At the r²SCAN level, tetragonal Ti2Ir (space group I4/mmm) shows a Ti 3d contribution to N(EF) in states per eV per Ti atom of 0.38 and an Ir 5d contribution to N(EF) in states per eV per Ir atom of 0.16.

At the r²SCAN level, AgAu5Si (space group P4/mmm) shows a mean Bader effective charge QB of Ag of 0.29 e, a mean Bader effective charge QB of Au of -0.27 e and a mean Bader effective charge QB of Si of 1.04 e.

At the r²SCAN level, Mg4PtSn (space group C2/c) shows a C46 of 0.6 GPa.

At the r²SCAN level, trigonal NbFe8Al3 (space group P3m1) shows a plasma frequency ωp of 2.86 eV, a Fermi velocity vF (rms) of 2.73 ×10⁵ m/s, a resistivity–mean free path product (ρλ) of 18.4 ×10⁻¹⁶ Ω m², a minimum unscreened plasma frequency of 2.49 eV, a ħω_p (max) of 3.48 eV and a ρλ along the most favorable axis of 14.0 ×10⁻¹⁶ Ω m².

At the r²SCAN level, U2SbO2 (space group I4/mmm) shows a U 6d PDOS per atom integrated over occupied states of 1.8, a normalized first moment of the occupied U 6d projected density of states about EF of -4.68 eV, a U 5f PDOS per atom integrated over occupied states of 3.0, a normalized first moment of the occupied U 5f projected density of states about EF of -0.92 eV, a Sb 5s PDOS per atom integrated over occupied states of 1.5 and a normalized first moment of the occupied Sb 5s projected density of states about EF of -9.21 eV.

At the r²SCAN level, hexagonal ScRuSi shows an incompressibility of 170 GPa.

According to r²SCAN, orthorhombic Hf3Pd4Si4 (space group Immm) has an incompressibility of 182 GPa.

According to r²SCAN, Ti3AsN (space group Cmcm) has a ρλ figure of merit along the worst transport axis of 33.0 ×10⁻¹⁶ Ω m².

According to r²SCAN, orthorhombic LiYbSb (space group Pnma) has a shear elastic modulus of 31.8 GPa, an E-modulus of 75.3 GPa, a Poisson's ratio of 0.19, a mass density of 7.06 g/cc, a bulk modulus B of 38.5 GPa and a universal anisotropy of 0.53.

At the r²SCAN level, hexagonal HfCuGe (space group P6_3/mmc) shows a principal EFG component Vzz at the Hf site of -16.3 ×10²¹ V/m², an EFG asymmetry parameter η at the Hf site of 0.00, a Hf quadrupolar coupling magnitude of 1330 MHz, a highest zero-field quadrupole resonance frequency of the Hf nuclei of 285 MHz, a principal EFG component Vzz at the Cu site of 0.58 ×10²¹ V/m² and an EFG asymmetry parameter η at the Cu site of 0.00.

At the r²SCAN level, A15 W3Si shows a V/N of 14.8 Å3/atom.

At the r²SCAN level, monoclinic LiAcMgSe3 (space group P2_1/m) shows a calculated minimum direct energy gap of 2.11 eV and a calculated band-gap energy (incl. SOC) of 2.03 eV.

According to r2SCAN+rVV10, tetragonal CsSH (space group I4/m) has a me* of 0.61 m_0.

According to r²SCAN, Ti2V2Mo3 (space group R-3m) has a Ti atomic magnetic moment μ(Ti) of 0.44 μB and a V atomic magnetic moment μ(V) of 1.14 μB.

At the r2SCAN+rVV10 shifted to the HSE06 gap level, monoclinic KLiScCl5 (space group C2/c) shows an index of refraction at 589 nm for light polarized 6° from the c-axis of 1.71, a refractive index along the b axis at 589 nm of 1.73 and a n(589 nm) nearly ⊥ bc of 1.73.

According to r2SCAN+rVV10, tetragonal ScAgBi2 (space group P4/nmm) has a hyperbolic spectral bandwidth Δ(ħω) of 0.00 eV and an interband ε2 averaged over 800–2500 nm of 34.

According to r²SCAN, cubic NiMnTe (space group F-43m) has a dNN(Ni–Mn) of 2.59 Å and a dNN(Ni–Te) of 2.59 Å.

According to r²SCAN, rhombohedral Ra3Re2O9 (space group R-3m) has an abs(m_spin) on Re (SOC) of 0.31 μB and a net spin moment μS from a spin-orbit calculation of 1.63 μB per formula unit.

According to r²SCAN, orthorhombic Y2Co5B4 (space group Fmmm) has a C44 of 118 GPa, a C55 of 137 GPa and a C66 of 85.3 GPa.

As measured, Al(OH)3 (P21/c) has a volume of 7.39 Å³/atom (diffraction). At the r2SCAN+rVV10 level, gibbsite Al(OH)3 (space group P2_1/c) shows a V/N of 7.4 Å3/atom.

At the r2SCAN+U level, tetragonal LiMgVF6 (space group P4_2nm) shows a V atomic magnetic moment μ(V) of 1.54 μB.

At the r²SCAN level, orthorhombic Ca3Zn2Al9 (space group Immm) shows a principal EFG component Vzz at the Zn site of 1.25 ×10²¹ V/m², an EFG asymmetry parameter η at the Zn site of 0.80, a Zn quadrupolar coupling magnitude of 3.68 MHz and a highest zero-field quadrupole resonance frequency of the Zn nuclei of 1.01 MHz.

According to r²SCAN, hexagonal ScNiPtGa (space group P-6m2) has a Sc 3d contribution to N(EF) in states per eV per Sc atom of 0.76, a Ni 3d contribution to N(EF) in states per eV per Ni atom of 0.48, a Pt 5d contribution to N(EF) in states per eV per Pt atom of 0.24, a Ga 4s contribution to N(EF) in states per eV per Ga atom of 0.037 and a Ga 4p contribution to N(EF) in states per eV per Ga atom of 0.76.

According to r2SCAN+SOC, trigonal TlAgCeBr6 (space group P-31c) has a spin-splitting energy ΔE (VB) of 0.00 meV, a valence-band spin-splitting strength αv of 0.00 eV Å, a SOC-induced conduction-band spin splitting of 0.00 meV and a conduction-band spin-splitting coefficient α of 0.00 eV Å.

At the r²SCAN level, orthorhombic BaNi2Al5 (space group Immm) shows a Ba 5p PDOS per atom integrated over occupied states of 5.9, a normalized first moment of the occupied Ba 5p projected density of states about EF of -13.10 eV, a Ni 3d PDOS per atom integrated over occupied states of 8.9, a normalized first moment of the occupied Ni 3d projected density of states about EF of -2.27 eV, an Al 3p PDOS per atom integrated over occupied states of 2.3 and a normalized first moment of the occupied Al 3p projected density of states about EF of -3.11 eV.

At the r²SCAN level, Y3PtSn3 (space group C2/m) shows a mean Y Bader volume of 17.4 Å^3, a mean Pt Bader volume of 28.4 Å^3 and a mean Sn Bader volume of 31.9 Å^3.

According to r²SCAN, tetragonal ScZr3In4 (space group P4/mmm) has a saturation magnetization of 0.036 T and a spin polarization at the Fermi level of 10 %.

At the HSE level, orthorhombic Cu2NiSe2 (space group Ibam) shows a calculated bandgap energy of 0.00 eV.

At the r2SCAN+rVV10 level, monoclinic Ba6BiSb2P (space group P2_1/c) shows a calculated minimum direct energy gap of 0.97 eV and a calculated band-gap energy (incl. SOC) of 0.73 eV.

At the r²SCAN level, monoclinic Ba3Sc2(PO4)4 (space group P2_1/c) shows a me* of 17.00 m_0.

At the r2SCAN+rVV10 level, rhombohedral Y8PtTe4Se3 (space group R-3m) shows a ΔHf of -1.75 eV/atom.

According to r²SCAN, monoclinic Mg2Pd3As2 (space group C2/m) has an ε2 at 3 eV excluding the intraband (Drude) term of 11 and an ε2 at 5 eV excluding the intraband (Drude) term of 6.7.